crystal; symmetry; case; functional; remark; result; observed
Mn3FeRu12; No. 229; -; GGA-PBEsol; doubtful; maximum atom-resolved spin moment 1.978 Bohr magnetons; -
Cr2Se2ClI; No. 25; +2% (001) biaxial strain; r2SCAN+rVV10; -; "maximum atom-resolved spin moment 3.179 Bohr magnetons; total energy per atom referenced to zero strain 7.220 meV per atom; average in-plane stress (tensile positive) 2.349 GPa"; -
Rb2VF4; No. 139; 120° spin spiral; HSE; -; "maximum atom-resolved spin moment 2.703 Bohr magnetons; energy with respect to the calculation started from parallel spins -17.79 meV per V atom"; -
MoF3; No. 221; -; SCAN+rVV10; -; maximum atom-resolved spin moment 2.586 Bohr magnetons; MoF3 (distorted ReO3 type, R-3c): ordered moment = 3 μB (for Mo)
Sr2La2NiW2O12; No. 166; -; HSE; -; maximum atom-resolved spin moment 1.708 Bohr magnetons; Sr2La2NiW2O12 (R-3): ordered moment = 1.84 μB (for Ni, 1.7 K, neutron powder diffraction)
MgMnF6; R-3; at 10 GPa; TASK; -; maximum atom-resolved spin moment 2.939 Bohr magnetons; -
Nd2AlNO3; No. 107; -; MS-B86bl; doubtful: the cell isn't fully relaxed; maximum atom-resolved spin moment 2.721 Bohr magnetons; -
cubic SrVO3; -; [110]–[001] shear strain: +6.75%; HSE; -; maximum atom-resolved spin moment 0.847 Bohr magnetons; -
FeIn2; No. 70; -; HSE; not the ground state; maximum atom-resolved spin moment 2.942 Bohr magnetons; -
RbCrTeO6; P312; at 10 GPa; M06-2X; -; maximum atom-resolved spin moment 1.390 Bohr magnetons; -
PrCuO3; No. 167; [11-20]–[0001] shear strain: +2.25%; HSE; doubtful; maximum atom-resolved spin moment 1.873 Bohr magnetons; -
KNaPuCl6; No. 8; -; BEEF-vdW; -; maximum atom-resolved spin moment 4.329 Bohr magnetons; -
CrAs2Se6; R3; +2.4% biaxial strain in the (0001) plane; HSEsol; -; maximum atom-resolved spin moment 2.998 Bohr magnetons; -
orthorhombic perovskite ScVO3; -; uniaxial ε_[010] = +1%, ε⊥ = 0; r²SCAN; -; "maximum atom-resolved spin moment 1.596 Bohr magnetons; total energy per atom referenced to zero strain 0.873 meV per atom; uniaxial normal stress (compression negative) 2.704 GPa"; -
SrBiFeNbO6; No. 146; -0.75% (0001) biaxial strain; PBEsol+U; -; maximum atom-resolved spin moment 3.786 Bohr magnetons; -
Sr2FeO4; No. 139; parallel spins; LDA; -; maximum atom-resolved spin moment 2.384 Bohr magnetons; Sr2FeO4 (I4/mmm): ordered moment = 2.65 μB (for Fe, 1.8 K, neutron powder diffraction)
EuOBr; No. 129; ε_[001] = +2.4%, uniaxial; HSE06+D3(BJ); -; maximum atom-resolved spin moment 5.913 Bohr magnetons; -
NiWO4; P2/c; spins up-up-down-down; HSE; -; "maximum atom-resolved spin moment 1.696 Bohr magnetons; total energy relative to the ferromagnetically initialised calculation -2.596 meV per Ni atom"; NiWO4 (P2/c): ordered moment = 2.25 μB (for Ni, by neutron diffraction, on a single crystal)
MoSbF6; No. 148; -; MVS; -; maximum atom-resolved spin moment 2.629 Bohr magnetons; -
CrWF6; No. 148; -; r²SCAN; doubtful: a missing or small moment may come from starting with too little spin, or none; maximum atom-resolved spin moment 3.021 Bohr magnetons; -
C4H10Br2CuN10; No. 2; -; r2SCAN+D3(BJ); -; maximum atom-resolved spin moment 0.577 Bohr magnetons; -
ZnMoF6; No. 148; -; HSE; -; maximum atom-resolved spin moment 1.732 Bohr magnetons; -
Rb2NiF5; No. 123; ferromagnetic (001) sheets with alternating magnetization; GGA-PBEsol; -; "maximum atom-resolved spin moment 0.539 Bohr magnetons; E − E(FM start) -66.80 meV per Ni atom"; -
Ba2FeTaO6; No. 225; 120° spin spiral; LDA+U; -; "maximum atom-resolved spin moment 4.336 Bohr magnetons; energy referenced to the calculation started from parallel spins -10.96 meV per Fe atom"; -
MnAlBSnO6; R3; on the lattice of HgAlBSnO6; TASK; -; maximum atom-resolved spin moment 4.630 Bohr magnetons; -
MnO; No. 8; pressure: 4 GPa; r²SCAN; -; maximum atom-resolved spin moment 4.306 Bohr magnetons; MnO (Fm-3m) at ambient pressure: ordered moment = 4.79 μB (for Mn)
LiLa2RuO6; P21/c; -2% uniaxial strain along [100]; GGA-PBEsol; -; "maximum atom-resolved spin moment 1.854 Bohr magnetons; total energy per atom referenced to zero strain 2.033 meV per atom; uniaxial normal stress (compression negative) -2.566 GPa"; unstrained LiLa2RuO6 (P21/c): ordered moment = 2.2 μB (powder, for Ru, neutron diffraction)
CoOF; No. 92; keeping the TiOF lattice; HSE; -; maximum atom-resolved spin moment 3.121 Bohr magnetons; -
MnNb2O6; No. 136; -; r2SCAN+rVV10; -; maximum atom-resolved spin moment 4.219 Bohr magnetons; -
MgMn3SeTe3; Amm2; -; GGA-PBEsol; not the ground state; maximum atom-resolved spin moment 4.242 Bohr magnetons; -
Cs4IrS4; No. 12; ε_[100] = +3%, uniaxial; LDA; "not the ground state; doubtful: the run may have ended in a false, metastable or unconverged electronic or spin state"; maximum atom-resolved spin moment 0.003 Bohr magnetons; -
AgCrP2S6; P2/c; +2.4% uniaxial strain along [001], other dimensions held; HSE; not the ground state; maximum atom-resolved spin moment 2.925 Bohr magnetons; -